formula; space group; system; theory; remark; result; experiment
ullmannite-type IrSbS (110); -; S-terminated, with Ir beneath; r2SCAN meta-GGA; -; "E − E_VBM of occupied surface states 0.35 eV; energy separation of unfilled surface states below the conduction-band bottom 1.09 eV; isotropic surface stress f (tensile positive) 1.0 N/m"; -
rocksalt LaBi (110); -; LaBi-terminated, with LaBi beneath; r²SCAN+rVV10; -; "outward relaxation of surface La atoms relative to the slab center -0.18 Å; outward relaxation of surface Bi atoms relative to the slab center 0.08 Å"; -
YCuSe₂; P2/m, No. 10; Br substitutional on Se, Wyck. pos. 2m, x/a = 0.25, y/b = 0, z/c = 0.67; r²SCAN with HSE06 band edges; further charges may be stable; "(+/0) CTL above the VBM 1.58 eV; (+/0) CTL below the CBM 0.02 eV"; -
Sc₂Cu₂In; P4/mbm, No. 127; neutral In vacancy, under indium-rich conditions; r2SCAN meta-GGA; ends as Cu on In's site beside a vacancy of Cu; "defect formation energy without geometry optimisation 3.04 eV; variation of the total magnetic moment 0.0 Bohr magnetons"; -
C₅H₄N₂O₅Pb (001); P2₁/c, No. 14; terminated by H (out of CHON), with CON (out of CHON), C₃O, CO₂N, H, PbH₂O, PbH₂O, H, CO₂N, C₃O, CHON, CHON and C₃O beneath, from the bulk band edges; HSE06 hybrid DFT; -; VBM depth below vacuum 6.85 eV; -
Ca₃Ru₂O₇ (010); P2/c, No. 13; terminated by 2 O, with O beneath; r2SCAN meta-GGA; -; surface energy γ 1.14 J/m²; -
Ba₁₂V₄O₁₉ (001); C2/m, No. 12; terminated by half a plane of Ba₂O, with Ba beneath; r2SCAN meta-GGA; -; surface energy γ 0.70 J/m²; -
Li₄InAsO₆; C2, No. 5; Li-on-In antisite defect; r²SCAN with HSE06 band edges; -; "number of unpaired spins in charge state 0 0.00; number of unpaired spins in charge state -1 1; number of unpaired spins in charge state -2 0.00"; -
rhombohedral FeF₃ (011̄2); -; terminated by half a plane of F, with F and Fe beneath; r²SCAN+U; -; outward relaxation of surface F atoms relative to the slab center 0.01 Å; -
Mg₂P₂Se₆; R3̄, No. 148; Sb substitutional on Se; r²SCAN+rVV10 with HSE06 band edges; -; emission bandwidth at room temperature for electron capture by a center of charge 0 0.36 eV; -
NdCoGe₃ (101); I4mm, No. 107; Nd-terminated, with Ge beneath and, on the other side, Ge-terminated, with Ge and Co beneath; r2SCAN meta-GGA; -; "γ_avg 1.19 J/m²; half the trace of the mean surface stress tensor (tensile positive) 1.7 N/m"; -
Ga(IO₃)₃; P6₃, No. 173; N substitutional on O, 6c (0.13, 0.55, 0.79); r²SCAN with HSE06 band edges; further charges may be stable; "(3+/2+) CTL above the VBM 0.92 eV; (3+/2+) CTL below the CBM 3.99 eV; (2+/0) CTL above the VBM 1.23 eV; (2+/0) CTL below the CBM 3.68 eV; (0/-) CTL above the VBM 2.19 eV; (0/-) CTL below the CBM 2.71 eV"; -
Mn₅(TeO₃)₄Cl₂; P2₁/c, No. 14; -; HSE06 hybrid DFT; -; calculated Eg (1L) 3.75 eV; -
beta-Si₃N₄; P6₃/m, No. 176; Ge substitutional on Si complexed with a Hf substitutional on Si; PBE0; -; (0/2-) CTL above the VBM 4.77 eV; -
AuSn; Pnma, No. 62; paired Au-on-Sn and Sn-on-Au antisites, charge: 0; r2SCAN meta-GGA; -; formation energy of a close antisite pair 0.79 eV; -
MnSiON (100); Pca2₁, No. 29; Mn-terminated, with Si beneath; r2SCAN meta-GGA; -; outward relaxation of surface Mn atoms relative to the slab center -0.96 Å; -
theta-Al2O3; C2/m; -; r2SCAN meta-GGA; -; average volume per atom 9.4 Å3/atom; volume = 9.37 Å³/atom (diffraction)
C-type Dy₂O₃; -; F substitutional on O, at the allowed chemical potentials that minimize its formation energy; r²SCAN with HSE06 band edges; further charges may be stable; "defect formation energy at the valence band maximum (q = +1) -4.20 eV; defect formation energy at the valence band maximum (q = -1) 6.35 eV"; -
MgMo₀.₅W₀.₅O₄; P2/c, No. 13; randomly substituted solid solution; r2SCAN meta-GGA; -; average volume per atom 10.9 Å3/atom; -
ZnGaAsS; R3m, No. 160; -; r²SCAN with HSE06 band edges; -; "Fermi-level limit for hole doping measured upward from the top of the valence band -0.39 eV; n-type Fermi-level limit below the conduction band edge 0.42 eV"; -
Cd₂P₆O₁₇; P2₁/c, No. 14; Cl substitutional on O, 4e Wyckoff site, (x, y, z) = (0.45, 0.64, 0.58); r²SCAN with HSE06 band edges; By its imaginary polar vibration the perfect crystal would distort at 0 K, and these numbers are for the undistorted form; "(+/-) CTL above the VBM 3.84 eV; (+/-) CTL below the CBM 2.61 eV"; -
diamond-cubic Si; -; diffusion of interstitial vanadium, neutral, unpaired electrons: 1; HSE06 hybrid DFT; "If the spin changes on the way, to 5 unpaired electrons, the barrier in r2SCAN could be as low as 1.18 eV; In HSE06 the form with 5 unpaired electrons is 0.09 eV lower, and its own barrier is 1.00 eV; If the spin changes on the way, to 3 unpaired electrons, the barrier in r2SCAN could be as low as 1.38 eV; If the spin changes on the way, to 3 unpaired electrons, the barrier in HSE06 could be as low as 1.12 eV"; activation energy for 3D migration 1.50 eV; -
CuBS₂ (001); P2₁, No. 4; CuS-terminated, with B beneath, from the bulk band edges; r2SCAN meta-GGA; -; VBM depth below vacuum 5.33 eV; -
Pd₁₃B₂ (2̄12); P1̄, No. 2; Pd₁₃B₂-terminated, with Pd₁₃B₂ beneath; r2SCAN meta-GGA; -; work function Φ 5.05 eV; -
BaSm₂PtO₅; P4/mbm, No. 127; K substitutional on Ba; r²SCAN with HSE06 band edges; "further charges may be stable; 4f levels left out"; "(0/-) CTL above the VBM 0.63 eV; (0/-) CTL below the CBM 3.27 eV"; -
Mn₂Ni₃Pt₃ (010); Pmmm, No. 47; Mn₂NiPt-terminated, with Ni₂Pt₂ beneath; r2SCAN meta-GGA; -; work function Φ 4.62 eV; -
BaZr₂F₁₀; C2/c, No. 15; F vacancy, Wyckoff site 8f, x = 0.15, y = 0.21, z = 0.07; r²SCAN with HSE06 band edges; -; "ZPL energy for hole capture by the 0 charge state 7.29 eV; relaxation energy for hole capture in charge state 0 2.52 eV; mean energy of the phonons coupled to hole capture by a centre of charge 0 41 meV; classical nonradiative hole-trapping barrier (defect charge 0 before capture) 2.26 eV; free-to-bound emission peak (radiative hole capture, initial q = 0) 4.77 eV; luminescence band width at room temperature for capture of a hole by the defect with charge 0 0.93 eV"; -
cubic Sc₂O₃; Ia3̄, No. 206; Si substitutional on Sc complexed with a Sc vacancy; HSE06 hybrid DFT; -; "binding energy Eb (positive = bound) for EF = Ev + Eg/2 1.03 eV; binding energy Eb (positive = bound) for n-type limit, EF = Ec -0.09 eV; binding energy Eb (positive = bound) for neutral pair from neutral constituents 4.57 eV"; -
Au₂Ga₂Sn (0001); P6₃/mmc, No. 194; Ga-terminated, with Au beneath; r2SCAN meta-GGA; -; surface energy γ 0.82 J/m²; -
tilasite (CaMg(AsO₄)F); -; Mo substitutional on As, at the allowed chemical potentials that minimize its formation energy; r²SCAN with HSE06 band edges; -; "defect formation energy at the valence band maximum (q = +1) -3.30 eV; defect formation energy at the valence band maximum (q = 0) 1.25 eV; defect formation energy at the valence band maximum (q = -1) 7.23 eV"; -
K₂HfH₆; P6̄2m, No. 189; Hf vacancy, host decomposition products as atomic reservoirs; r²SCAN with HSE06 band edges; -; defect formation energy at the valence band maximum (q = -4) 22.85 eV; -
L12 Pt₃In (110); Pm3̄m, No. 221; terminated by half a plane of Pt, with PtIn beneath; r2SCAN meta-GGA; -; work function Φ 4.71 eV; -